Relaxed structures from a DFT study of Sb on Al's site in MgAl2O4 (Fd-3m)

They can include metastable forms and reference structures, such as a clean host or a free molecule. Learned potentials proposed many of the starting structures, and made any amorphous part.

A periodic cell (Al23Mg12O48Sb, charge +2), relaxed in HSE06:
84
Lattice="-8.0847 -4.0424 4.0424 -4.0424 4.0424 8.0847 -4.0424 8.0847 -4.0424" pbc="T T T"
Al -4.023 6.141 -1.941
O -5.918 6.163 -1.921
O -9.984 3.948 -0.099
O -4.144 6.176 -0.085
O -5.952 7.961 -0.113
Al -2.021 2.022 0.011
Al -8.063 4.042 -0.02
Al -6.061 6.064 -0.001
O -3.923 1.91 0.112
O -6.171 4.166 0.113
O -7.978 5.952 0.085
Mg -7.048 1.005 1.016
Mg -11.127 5.068 0.998
Mg -7.033 9.138 0.954
O -3.924 0.103 1.908
O -10.221 1.902 1.904
O -2.132 1.909 1.914
O -7.984 4.137 1.901
Al -8.1 5.987 1.942
O -6.205 5.964 1.92
Al -2.025 0.009 2.015
Al -4.04 2.021 2.021
Al -6.056 4.033 2.027
O -8.181 -0.097 2.133
Al -10.029 0.01 2.096
O -5.949 2.133 2.129
O -12.224 3.948 2.141
O -4.157 3.939 2.134
O -9.988 6.183 2.137
O -8.194 7.975 2.083
Mg -5.056 -1.005 3.007
Mg -9.081 3.017 3.044
Mg -4.995 7.032 2.992
O -8.2 -1.904 3.926
O -9.992 -0.097 3.944
O -4.157 2.132 3.93
O -5.954 3.927 3.934
O -8.195 6.126 3.928
O -10.042 7.975 3.931
Al -8.083 0 4.042
Al -6.06 2.021 4.032
Al -4.038 4.042 4.04
Al -10.182 5.988 4.025
Sb -8.082 8.084 4.041
O -6.173 0.097 4.14
Al -12.144 4.042 4.061
O -10.224 4.137 4.141
O -12.039 5.952 4.146
O -7.966 1.904 4.159
O -6.124 8.195 4.153
O -7.969 10.043 4.157
Mg -11.109 1.004 5.077
Mg -7.033 5.007 5.092
Mg -11.171 9.138 5.092
O -10.204 5.964 5.919
Al -6.136 -0.01 5.989
O -7.985 0.097 5.951
O -6.164 1.881 5.961
O -12.012 4.166 5.954
O -3.932 4.157 5.956
O -7.971 8.195 6
Al -8.093 2.02 6.065
Al -10.098 4.034 6.069
Al -12.124 6.064 6.063
O -9.997 2.134 6.176
O -8.191 3.927 6.171
O -14.045 6.163 6.207
O -5.959 6.204 6.165
O -12.239 7.961 6.173
Mg -5.09 3.077 7.035
Mg -9.118 -1.004 7.068
Mg -9.132 7.032 7.13
O -8.195 2.133 7.968
O -9.992 3.939 7.968
O -12.21 6.175 7.979
Al -10.104 2.021 8.085
Al -8.086 4.043 8.088
Al -14.066 6.14 8.102
O -10.217 0.103 8.201
O -12.013 1.91 8.201
O -6.17 4.157 8.193
O -10.211 1.909 9.993
Al -10.11 0.009 10.1
Al -12.115 2.021 10.104

A periodic cell (Al23Mg12O48Sb, charge +1, net moment 1 μB), relaxed in HSE06:
84
Lattice="-8.0847 -4.0424 4.0424 -4.0424 4.0424 8.0847 -4.0424 8.0847 -4.0424" pbc="T T T"
Al -4.004 6.142 -1.938
O -5.919 6.165 -1.921
O -9.961 3.958 -0.114
O -4.155 6.195 -0.068
O -5.965 7.961 -0.112
Al -2.022 2.021 0.007
Al -8.052 4.042 -0.031
Al -6.061 6.064 0
O -3.926 1.907 0.116
O -6.158 4.167 0.112
O -7.967 5.932 0.068
Mg -7.061 1.008 1.016
Mg -11.144 5.029 0.981
Mg -7.049 9.126 0.965
O -3.928 0.104 1.91
O -10.185 1.94 1.94
O -2.135 1.909 1.914
O -7.969 4.127 1.878
Al -8.12 5.985 1.938
O -6.204 5.962 1.921
Al -2.025 0.004 2.019
Al -4.04 2.021 2.021
Al -6.056 4.039 2.023
O -8.243 7.923 1.966
Al -10.028 0.036 2.097
O -5.946 2.134 2.128
O -4.152 3.939 2.132
O -10.023 6.144 2.102
O -8.168 -0.104 2.152
O -12.239 3.958 2.164
Mg -5.056 -1.008 3.021
Mg -5.006 7.044 3.008
Mg -9.064 3.056 3.061
O -8.204 -1.918 3.921
O -4.155 2.136 3.926
O -5.947 3.927 3.933
O -8.246 6.007 3.879
O -10.159 7.923 3.881
O -9.973 -0.104 3.957
Al -8.083 0 4.042
Al -6.059 2.021 4.035
Al -4.036 4.043 4.038
Al -10.187 5.985 4.005
Sb -8.083 8.084 4.042
O -6.192 0.104 4.127
Al -12.156 4.042 4.073
O -7.961 1.918 4.163
O -10.247 4.127 4.156
O -12.057 5.932 4.157
O -6.007 8.247 4.203
O -7.919 10.162 4.206
Mg -11.109 1.008 5.064
Mg -7.046 5.012 5.079
Mg -11.16 9.126 5.076
O -7.997 0.104 5.932
O -3.931 4.157 5.949
O -10.204 5.962 5.921
Al -6.137 -0.036 5.988
O -6.163 1.88 5.962
O -12.013 4.167 5.967
Al -8.089 2.021 6.066
Al -10.102 4.039 6.069
Al -12.125 6.064 6.063
O -7.922 8.247 6.118
O -9.997 2.134 6.179
O -8.192 3.927 6.178
O -14.046 6.165 6.206
O -5.96 6.204 6.165
O -12.237 7.96 6.16
Mg -5.077 3.072 7.048
Mg -9.104 -1.008 7.069
Mg -9.117 7.044 7.119
O -8.199 2.136 7.97
O -9.993 3.939 7.972
O -12.193 6.195 7.969
Al -10.104 2.021 8.085
Al -8.087 4.043 8.089
Al -14.063 6.142 8.121
O -10.214 0.104 8.197
O -12.009 1.907 8.199
O -6.175 4.158 8.194
O -10.211 1.909 9.99
Al -10.106 0.004 10.1
Al -12.118 2.021 10.103

A periodic cell (Al23Mg12O48Sb), relaxed in HSE06 with forces of up to 0.15 eV/Å left:
84
Lattice="-8.0847 -4.0424 4.0424 -4.0424 4.0424 8.0847 -4.0424 8.0847 -4.0424" pbc="T T T"
Al -6.064 8.089 -2.009
O -5.916 6.168 -1.921
Al -3.979 6.156 -1.923
O -9.924 3.98 -0.125
O -5.981 7.962 -0.1
Al -2.019 2.028 0.01
Al -8.031 4.047 -0.041
O -7.949 5.915 0.048
Al -6.058 6.067 0.005
O -4.165 6.219 -0.039
O -3.924 1.909 0.123
O -6.135 4.172 0.113
Mg -7.074 1.016 1.021
Mg -11.16 4.983 0.967
Mg -7.069 9.114 0.986
O -3.928 0.108 1.919
O -2.134 1.913 1.923
O -7.949 4.117 1.856
Al -8.137 5.981 1.931
O -6.2 5.969 1.932
O -8.293 7.872 1.862
O -10.147 1.982 1.981
Al -4.037 2.026 2.027
Al -6.052 4.048 2.022
Al -10.022 0.068 2.106
O -5.939 2.139 2.132
O -4.145 3.944 2.136
O -10.053 6.109 2.074
O -8.151 -0.107 2.177
O -12.252 3.98 2.203
Mg -5.051 -1.007 3.044
Mg -5.018 7.065 3.038
Mg -9.042 3.108 3.085
O -8.29 5.912 3.836
O -10.265 7.873 3.835
O -8.205 -1.931 3.922
O -4.151 2.144 3.931
O -5.941 3.933 3.938
O -9.95 -0.107 3.977
Al -8.08 0.006 4.047
Al -6.057 2.024 4.044
Al -4.031 4.047 4.043
Al -10.196 5.982 3.991
Sb -8.084 8.098 4.048
O -6.21 0.116 4.115
Al -12.169 4.047 4.096
O -7.954 1.942 4.173
O -10.272 4.117 4.178
O -12.079 5.915 4.178
O -5.905 8.302 4.257
O -7.862 10.295 4.265
Mg -11.106 1.016 5.053
Mg -7.06 5.027 5.067
Mg -11.141 9.113 5.058
O -8.013 0.115 5.917
O -10.196 5.968 5.928
Al -6.143 -0.061 5.985
O -6.155 1.885 5.972
O -12.015 4.173 5.993
O -3.925 4.162 5.951
Al -8.083 2.024 6.071
Al -10.105 4.048 6.075
Al -12.122 6.068 6.07
O -12.228 7.962 6.146
Al -14.137 8.089 6.063
O -9.995 2.139 6.188
O -8.19 3.933 6.187
O -14.049 6.167 6.212
O -5.96 6.209 6.167
O -7.871 8.301 6.222
Mg -9.083 -1.007 7.076
Mg -5.057 3.072 7.071
Mg -9.09 7.065 7.109
O -8.196 2.144 7.977
O -9.991 3.944 7.982
O -12.166 6.219 7.962
Al -10.1 2.026 8.09
Al -8.085 4.048 8.097
Al -14.05 6.157 8.149
O -10.209 0.108 8.199
O -12.005 1.909 8.203
O -6.176 4.162 8.202
O -10.205 1.914 9.993
Al -12.117 2.028 10.109

A periodic cell (Al23Mg12O48Sb, charge -1, net moment 1 μB), relaxed in HSE06:
84
Lattice="-8.0847 -4.0424 4.0424 -4.0424 4.0424 8.0847 -4.0424 8.0847 -4.0424" pbc="T T T"
Al -6.074 8.095 -1.993
O -5.914 6.191 -1.925
Al -3.948 6.218 -1.906
O -3.817 4.352 -1.847
O -9.85 4.034 -0.164
Al -7.986 4.048 -0.088
O -6.022 7.965 -0.069
Al -2.018 2.03 -0.002
O -7.924 5.906 0.026
Al -6.058 6.069 0.006
O -4.191 6.231 -0.014
O -3.923 1.913 0.112
O -6.095 4.172 0.082
Mg -11.206 4.878 0.922
Mg -7.081 1.03 1.018
Mg -7.105 9.102 1.04
O -7.91 4.061 1.778
O -3.936 0.112 1.916
O -2.147 1.92 1.918
Al -8.168 5.919 1.918
O -6.202 5.946 1.936
O -8.302 7.785 1.858
O -10.085 2.029 2.043
Al -4.038 2.026 2.027
Al -6.042 4.042 2.005
O -10.116 6.065 2.012
Al -10.021 0.116 2.106
O -5.928 2.132 2.136
O -4.139 3.94 2.137
O -8.146 -0.103 2.178
O -12.291 4.034 2.278
Mg -5.049 -1.021 3.049
Mg -8.996 3.214 3.132
Mg -5.071 7.077 3.073
O -8.403 5.614 3.724
O -10.27 7.785 3.826
O -8.21 -1.939 3.918
O -4.151 2.138 3.942
O -5.94 3.93 3.938
O -9.95 -0.103 3.981
Al -8.08 0.005 4.047
Al -4.036 4.047 4.047
Al -10.21 5.919 3.959
Sb -8.081 8.095 4.046
O -6.21 0.112 4.113
Al -6.057 2.022 4.055
Al -12.215 4.048 4.142
O -7.95 1.948 4.178
O -10.35 4.061 4.217
O -12.102 5.906 4.203
O -5.89 8.394 4.268
O -7.753 10.574 4.374
Mg -11.11 1.03 5.047
Mg -7.093 5.069 5.034
Mg -11.087 9.102 5.023
O -8.015 0.113 5.917
O -3.927 4.164 5.95
O -10.191 5.946 5.925
Al -6.14 -0.107 5.987
O -6.149 1.868 5.979
O -12.045 4.172 6.032
Al -8.073 2.022 6.071
Al -10.122 4.041 6.086
Al -12.122 6.069 6.069
O -12.197 7.965 6.106
Al -14.121 8.095 6.053
O -9.992 2.132 6.199
O -8.189 3.93 6.188
O -14.053 6.191 6.213
O -5.969 6.228 6.158
Mg -9.079 -1.021 7.078
Mg -5.023 3.025 7.105
Mg -9.054 7.077 7.056
O -12.142 6.232 7.936
O -8.185 2.138 7.977
O -9.991 3.94 7.989
Al -10.101 2.026 8.09
Al -8.081 4.047 8.091
O -10.211 0.112 8.192
O -12.016 1.913 8.204
O -6.178 4.164 8.2
Al -14.033 6.218 8.18
O -10.21 1.92 9.98
Al -12.129 2.03 10.11

A periodic cell (Al23Mg12O48Sb, charge -2), relaxed in HSE06 with forces of up to 0.16 eV/Å left:
84
Lattice="-8.0847 -4.0424 4.0424 -4.0424 4.0424 8.0847 -4.0424 8.0847 -4.0424" pbc="T T T"
Al -6.085 8.102 -1.98
O -5.911 6.213 -1.929
Al -3.929 6.272 -1.897
O -3.797 4.42 -1.834
O -9.776 4.086 -0.206
Al -7.938 4.048 -0.136
Al -2.013 2.021 -0.012
O -6.051 4.169 0.048
O -7.903 5.903 0.01
Al -6.059 6.069 0.006
O -4.215 6.238 0.005
O -6.066 7.968 -0.036
O -3.922 1.917 0.102
Mg -11.236 4.786 0.89
Mg -7.084 1.041 1.015
Mg -7.143 9.097 1.095
O -7.869 4.011 1.703
O -3.942 0.115 1.914
O -2.157 1.926 1.917
Al -8.185 5.867 1.912
O -6.206 5.925 1.941
O -8.317 7.723 1.856
Al -4.036 2.026 2.026
Al -6.032 4.035 1.991
O -10.152 6.028 1.973
Al -10.019 0.156 2.108
O -10.045 2.067 2.079
O -5.916 2.126 2.136
O -4.132 3.937 2.139
O -8.142 -0.102 2.177
O -12.332 4.085 2.351
Mg -5.047 -1.032 3.053
Mg -5.127 7.083 3.112
Mg -8.964 3.309 3.163
O -8.489 5.334 3.638
O -10.285 7.72 3.807
O -8.209 -1.943 3.917
O -5.944 3.938 3.939
Al -10.216 5.867 3.942
O -9.947 -0.102 3.985
Al -8.079 0.005 4.046
O -4.152 2.135 3.95
O -6.209 0.111 4.11
Al -6.06 2.031 4.065
Al -4.048 4.047 4.059
Sb -8.088 8.084 4.051
O -7.95 1.952 4.176
Al -12.264 4.048 4.19
O -12.12 5.9 4.226
O -10.425 4.012 4.258
O -7.666 10.848 4.461
Mg -11.112 1.04 5.04
Mg -7.139 5.149 4.989
Mg -11.033 9.097 4.984
O -8.018 0.111 5.915
O -10.187 5.925 5.923
Al -6.142 -0.147 5.986
O -6.153 1.857 5.974
O -3.929 4.156 5.955
Al -14.108 8.102 6.042
Al -8.063 2.03 6.066
Al -10.136 4.035 6.095
O -12.079 4.169 6.077
Al -12.121 6.069 6.069
O -12.164 7.968 6.063
O -9.991 2.126 6.21
O -8.189 3.938 6.183
O -14.057 6.213 6.217
O -5.965 6.238 6.161
Mg -9.014 7.084 7
Mg -9.072 -1.031 7.08
Mg -4.976 2.94 7.152
O -12.124 6.235 7.913
O -8.177 2.135 7.975
O -9.988 3.937 7.995
Al -10.101 2.026 8.09
Al -8.068 4.047 8.079
O -10.213 0.115 8.185
O -12.025 1.916 8.204
O -6.171 4.156 8.198
Al -14.025 6.272 8.197
O -13.973 4.416 8.326
O -10.21 1.926 9.97
Al -12.139 2.021 10.113

A periodic cell (Al23Mg12O48Sb, charge -3, net moment 1 μB), relaxed in HSE06 with forces of up to 0.14 eV/Å left:
84
Lattice="-8.0847 -4.0424 4.0424 -4.0424 4.0424 8.0847 -4.0424 8.0847 -4.0424" pbc="T T T"
Al -6.089 8.103 -1.963
O -5.913 6.227 -1.905
Al -3.916 6.275 -1.877
O -3.693 4.467 -1.72
Al -7.92 4.048 -0.153
O -9.766 4.078 -0.216
Al -2.005 2.019 -0.015
O -6.032 4.163 0.034
O -7.895 5.884 -0.015
Al -6.06 6.071 0.007
O -4.225 6.259 0.032
O -6.085 7.979 -0.02
O -3.919 1.921 0.092
Mg -11.243 4.747 0.88
Mg -7.099 1.039 1.009
Mg -7.177 9.071 1.164
O -7.858 4.017 1.693
O -8.409 7.686 1.76
O -3.947 0.121 1.912
O -2.156 1.927 1.917
Al -8.199 5.872 1.892
O -6.207 5.922 1.928
O -10.169 5.962 1.95
Al -4.037 2.029 2.024
Al -6.027 4.04 1.975
Al -9.985 0.193 2.133
O -10.022 2.131 2.096
O -5.917 2.129 2.134
O -4.127 3.936 2.138
O -8.117 -0.11 2.201
O -12.342 4.084 2.361
Mg -5.041 -1.03 3.067
Mg -5.194 7.108 3.146
Mg -8.954 3.347 3.17
O -8.498 5.349 3.628
O -10.397 7.67 3.702
O -8.199 -1.962 3.923
O -5.947 3.948 3.932
Al -10.239 5.862 3.928
O -9.918 -0.11 4.005
Al -8.077 0.005 4.044
O -4.154 2.133 3.956
O -6.234 0.119 4.084
Al -6.066 2.037 4.064
Al -4.05 4.046 4.06
Sb -8.131 8.098 4.098
O -7.955 1.971 4.168
Al -12.282 4.048 4.209
O -12.148 5.88 4.235
O -10.434 4.011 4.267
O -7.659 10.832 4.467
Mg -11.115 1.037 5.02
Mg -7.147 5.175 4.986
Mg -10.952 9.067 4.954
O -8.038 0.119 5.885
O -10.209 5.911 5.924
Al -6.167 -0.184 5.951
O -6.161 1.866 5.962
O -3.921 4.147 5.957
O -12.149 7.974 6.043
Al -14.09 8.097 6.038
Al -8.059 2.033 6.058
Al -10.153 4.034 6.1
O -12.095 4.158 6.097
Al -12.123 6.066 6.07
O -9.991 2.125 6.209
O -8.195 3.943 6.18
O -14.043 6.215 6.218
O -5.953 6.229 6.169
Mg -8.985 7.113 6.922
Mg -9.052 -1.027 7.083
Mg -4.975 2.916 7.158
O -12.101 6.254 7.906
O -8.166 2.13 7.973
O -9.986 3.931 8
Al -10.097 2.024 8.09
Al -8.065 4.047 8.076
O -10.212 0.116 8.18
O -12.03 1.917 8.208
O -6.17 4.151 8.206
Al -14.008 6.265 8.21
O -13.875 4.451 8.418
O -10.208 1.923 9.97
Al -12.139 2.015 10.12

A periodic cell (Al23Mg12O48Sb, charge -4), relaxed in HSE06 with forces of up to 0.15 eV/Å left:
84
Lattice="-8.0847 -4.0424 4.0424 -4.0424 4.0424 8.0847 -4.0424 8.0847 -4.0424" pbc="T T T"
Al -6.109 8.097 -1.961
O -5.909 6.219 -1.916
Al -3.939 6.244 -1.882
O -3.634 4.511 -1.402
Al -7.903 4.015 -0.169
O -9.762 4.075 -0.228
O -7.859 5.805 -0.087
Al -2.007 1.996 -0.013
O -6.021 4.122 0.02
Al -6.065 6.061 -0.009
O -6.114 8.002 -0.038
O -3.929 1.905 0.086
O -4.271 6.323 0.067
Mg -11.255 4.723 0.872
Mg -7.101 1.028 1.015
Mg -7.225 9.033 1.229
O -8.523 7.614 1.366
O -7.863 4.013 1.682
O -3.968 0.112 1.913
O -2.167 1.916 1.914
Al -6.029 4.03 1.945
O -10.199 5.93 1.95
Al -8.193 5.89 1.866
O -6.217 5.897 1.887
Al -4.047 2.022 2.02
O -5.928 2.133 2.121
O -10.035 2.166 2.088
O -4.128 3.934 2.125
O -8.157 -0.108 2.187
Al -10.016 0.198 2.179
O -12.363 4.078 2.349
Mg -5.282 7.132 3.133
Mg -5.012 -0.992 3.196
Mg -8.974 3.374 3.161
O -8.514 5.349 3.615
O -10.317 7.678 3.66
O -8.193 -1.985 3.91
O -5.962 3.962 3.917
Al -10.247 5.869 3.9
Al -8.096 0.009 4.038
O -6.323 0.177 4.019
Al -6.09 2.057 4.049
O -4.166 2.143 3.953
Al -4.065 4.053 4.048
Sb -8.039 8.079 4.007
O -9.873 -0.159 4.06
O -7.993 2.002 4.171
Al -12.317 4.075 4.199
O -12.151 5.906 4.212
O -10.461 4.026 4.262
O -7.673 10.829 4.454
Mg -11.168 1.009 4.903
Mg -10.916 9.046 4.933
Mg -7.161 5.196 4.975
Al -6.172 -0.186 5.907
O -8.031 0.122 5.89
O -6.181 1.877 5.941
O -3.929 4.153 5.945
O -10.222 5.911 5.908
O -12.144 7.96 6.018
Al -8.087 2.039 6.051
Al -10.179 4.029 6.088
O -12.126 4.179 6.099
Al -12.134 6.069 6.057
O -10.024 2.114 6.186
O -8.213 3.949 6.173
O -14.04 6.234 6.206
O -5.961 6.218 6.182
Mg -8.95 7.129 6.855
Mg -9.084 -1.017 7.063
Mg -4.974 2.905 7.133
O -12.117 6.23 7.903
O -8.173 2.121 7.964
O -10 3.928 7.989
Al -10.115 2.029 8.082
Al -8.075 4.041 8.073
O -10.225 0.131 8.171
O -12.056 1.936 8.198
O -6.176 4.13 8.199
Al -14.02 6.28 8.214
O -13.933 4.474 8.468
O -10.201 1.946 9.979
Al -10.047 0.03 10.07
Al -12.139 2.02 10.113

A periodic cell (Al23Mg12O48Sb, charge +2), relaxed in DD-RSH-CAM with forces of up to 0.11 eV/Å left:
84
Lattice="-8.0847 -4.0424 4.0424 -4.0424 4.0424 8.0847 -4.0424 8.0847 -4.0424" pbc="T T T"
Al -4.028 6.141 -1.943
O -5.917 6.17 -1.913
O -9.982 3.941 -0.104
O -4.148 6.179 -0.094
O -5.945 7.96 -0.118
Al -2.021 2.019 0.01
Al -8.065 4.042 -0.017
Al -6.061 6.064 0
O -3.921 1.906 0.117
O -6.177 4.167 0.117
O -7.975 5.948 0.094
Mg -7.048 1.005 1.016
Mg -11.125 5.069 1
Mg -7.032 9.14 0.954
O -3.92 0.108 1.904
O -10.229 1.894 1.896
O -2.136 1.905 1.909
O -7.979 4.144 1.9
Al -8.095 5.987 1.944
O -6.206 5.957 1.912
Al -2.026 0.01 2.015
Al -4.04 2.021 2.021
Al -6.054 4.033 2.027
O -8.187 -0.102 2.137
Al -10.029 0.006 2.096
O -5.945 2.137 2.133
O -12.228 3.941 2.142
O -4.161 3.934 2.138
O -9.979 6.191 2.146
O -8.192 7.977 2.098
Mg -5.056 -1.005 3.008
Mg -9.083 3.015 3.042
Mg -4.995 7.03 2.992
O -8.203 -1.899 3.922
O -9.988 -0.102 3.938
O -4.16 2.136 3.924
O -5.948 3.923 3.93
O -8.194 6.141 3.931
O -10.027 7.977 3.933
Al -8.083 0 4.042
Al -6.06 2.023 4.032
Al -4.037 4.043 4.039
Al -10.181 5.987 4.03
Sb -8.083 8.083 4.041
O -6.177 0.102 4.146
Al -12.142 4.042 4.059
O -10.225 4.144 4.145
O -7.963 1.899 4.162
O -12.031 5.948 4.15
O -6.14 8.193 4.151
O -7.972 10.027 4.154
Mg -11.109 1.005 5.077
Mg -7.032 5.005 5.093
Mg -11.172 9.139 5.093
O -7.979 0.102 5.948
O -12.007 4.167 5.947
O -10.212 5.957 5.919
Al -6.136 -0.006 5.989
O -6.17 1.88 5.955
O -3.928 4.162 5.951
O -7.973 8.193 5.985
Al -8.093 2.023 6.065
Al -10.098 4.033 6.07
Al -12.125 6.063 6.063
O -9.992 2.137 6.18
O -8.195 3.923 6.176
O -14.038 6.171 6.208
O -5.953 6.205 6.172
O -12.243 7.96 6.179
Mg -5.09 3.079 7.034
Mg -9.117 -1.005 7.069
Mg -9.133 7.03 7.13
O -8.201 2.137 7.965
O -9.987 3.934 7.964
O -12.219 6.179 7.976
Al -10.104 2.021 8.085
Al -8.086 4.043 8.088
Al -14.068 6.14 8.096
O -10.221 0.108 8.205
O -12.007 1.906 8.204
O -6.174 4.162 8.197
O -10.216 1.905 9.989
Al -10.11 0.01 10.098
Al -12.115 2.019 10.104

A periodic cell (Al23Mg12O48Sb, charge +1, net moment 1 μB), relaxed in DD-RSH-CAM:
84
Lattice="-8.0847 -4.0424 4.0424 -4.0424 4.0424 8.0847 -4.0424 8.0847 -4.0424" pbc="T T T"
Al -4.006 6.143 -1.939
O -5.919 6.169 -1.917
O -9.959 3.952 -0.118
O -4.158 6.199 -0.075
O -5.96 7.958 -0.116
Al -2.021 2.021 0.007
Al -8.054 4.042 -0.029
Al -6.061 6.064 0
O -3.923 1.904 0.12
O -6.163 4.169 0.116
O -7.965 5.928 0.075
Mg -7.062 1.009 1.015
Mg -11.143 5.03 0.982
Mg -7.05 9.124 0.962
O -3.925 0.107 1.907
O -10.189 1.937 1.936
O -2.138 1.905 1.91
O -7.965 4.133 1.876
Al -8.117 5.985 1.939
O -6.204 5.958 1.916
Al -2.026 0.004 2.019
Al -4.04 2.021 2.021
Al -6.055 4.038 2.023
O -8.246 7.921 1.978
Al -10.028 0.035 2.097
O -5.942 2.137 2.132
O -4.156 3.935 2.135
O -10.019 6.148 2.106
O -8.173 -0.107 2.156
O -12.243 3.952 2.166
Mg -5.056 -1.009 3.021
Mg -5.003 7.045 3.01
Mg -9.065 3.055 3.06
O -8.207 -1.915 3.918
O -4.158 2.139 3.922
O -5.944 3.923 3.929
O -8.247 6.019 3.878
O -10.147 7.921 3.879
O -9.969 -0.107 3.952
Al -8.083 0 4.042
Al -6.059 2.022 4.035
Al -4.036 4.043 4.038
Al -10.186 5.985 4.008
Sb -8.083 8.084 4.041
O -6.196 0.107 4.133
Al -12.154 4.042 4.071
O -7.958 1.915 4.167
O -10.249 4.133 4.16
O -12.05 5.928 4.16
O -6.019 8.249 4.205
O -7.918 10.15 4.207
Mg -11.109 1.009 5.063
Mg -7.047 5.009 5.078
Mg -11.163 9.124 5.075
O -7.992 0.107 5.928
O -3.927 4.161 5.946
O -10.209 5.958 5.921
Al -6.137 -0.035 5.988
O -6.167 1.879 5.958
O -12.009 4.169 5.962
Al -8.09 2.021 6.065
Al -10.102 4.038 6.07
Al -12.125 6.064 6.063
O -7.92 8.249 6.106
O -9.993 2.137 6.183
O -8.195 3.923 6.181
O -14.042 6.17 6.206
O -5.956 6.206 6.169
O -12.241 7.958 6.164
Mg -5.076 3.075 7.049
Mg -9.103 -1.009 7.069
Mg -9.115 7.046 7.122
O -8.203 2.139 7.967
O -9.99 3.935 7.969
O -12.2 6.199 7.967
Al -10.104 2.021 8.085
Al -8.087 4.043 8.089
Al -14.064 6.142 8.119
O -10.218 0.107 8.2
O -12.005 1.904 8.202
O -6.179 4.161 8.197
O -10.214 1.905 9.987
Al -10.106 0.004 10.099
Al -12.118 2.021 10.104

A periodic cell (Al23Mg12O48Sb), relaxed in DD-RSH-CAM:
84
Lattice="-8.0847 -4.0424 4.0424 -4.0424 4.0424 8.0847 -4.0424 8.0847 -4.0424" pbc="T T T"
Al -6.065 8.088 -2.01
O -5.915 6.171 -1.917
Al -3.978 6.158 -1.925
O -9.923 3.973 -0.129
O -5.976 7.959 -0.105
Al -2.016 2.027 0.009
Al -8.033 4.047 -0.04
Al -6.058 6.068 0.005
O -4.167 6.224 -0.047
O -3.919 1.907 0.127
O -6.139 4.176 0.118
O -7.947 5.91 0.056
Mg -7.074 1.018 1.021
Mg -11.159 4.983 0.968
Mg -7.072 9.109 0.978
O -3.926 0.112 1.916
O -2.138 1.91 1.918
O -7.945 4.125 1.855
Al -8.137 5.982 1.934
O -6.2 5.964 1.927
O -8.296 7.867 1.865
O -10.147 1.982 1.981
Al -4.037 2.026 2.027
Al -6.051 4.049 2.023
Al -10.02 0.069 2.108
O -5.936 2.143 2.136
O -4.148 3.941 2.139
O -10.053 6.107 2.074
O -8.156 -0.108 2.181
O -12.256 3.973 2.205
Mg -5.051 -1.008 3.044
Mg -5.011 7.069 3.04
Mg -9.043 3.107 3.084
O -8.292 5.921 3.836
O -10.263 7.867 3.831
O -8.208 -1.93 3.92
O -4.155 2.146 3.927
O -5.936 3.929 3.934
O -9.946 -0.108 3.972
Al -8.081 0.005 4.047
Al -6.057 2.025 4.045
Al -4.031 4.047 4.043
Al -10.193 5.982 3.99
Sb -8.085 8.096 4.042
O -6.216 0.117 4.122
Al -12.167 4.047 4.094
O -7.951 1.94 4.176
O -10.272 4.125 4.182
O -12.071 5.91 4.18
O -5.912 8.306 4.262
O -7.858 10.29 4.269
Mg -11.106 1.018 5.054
Mg -7.062 5.019 5.065
Mg -11.149 9.109 5.056
O -8.005 0.118 5.911
O -3.922 4.167 5.947
O -10.2 5.965 5.927
Al -6.141 -0.064 5.986
O -6.159 1.883 5.968
O -12.01 4.175 5.988
Al -8.083 2.025 6.07
Al -10.105 4.049 6.076
Al -12.122 6.067 6.07
Al -14.137 8.088 6.063
O -9.991 2.143 6.191
O -8.194 3.929 6.191
O -14.044 6.172 6.212
O -5.957 6.21 6.17
O -12.233 7.959 6.151
O -7.865 8.306 6.216
Mg -9.083 -1.008 7.076
Mg -5.054 3.077 7.073
Mg -9.087 7.069 7.117
O -8.201 2.146 7.973
O -9.988 3.941 7.98
O -12.175 6.224 7.961
Al -10.1 2.026 8.091
Al -8.085 4.047 8.097
Al -14.053 6.158 8.149
O -10.212 0.112 8.201
O -12 1.907 8.208
O -6.181 4.166 8.205
O -10.209 1.91 9.99
Al -12.118 2.027 10.111
